monoclinic LaTaO4 (space group C2/c, monoclinic) by HSEsol → optical permittivity ε_opt 4.15, lowest optical phonon frequency ω_opt(Γ) 106 cm⁻¹, frequency of the highest optical mode at the Γ point (LO–TO splitting included) 842 cm⁻¹, static birefringence 1.79, frequency of the softest polar mode 142 cm⁻¹; vs experimental value: LaTaO4 (monoclinic P21/c): electronic permittivity = 4.63 (ceramic, 300 K, infrared reflectivity fit)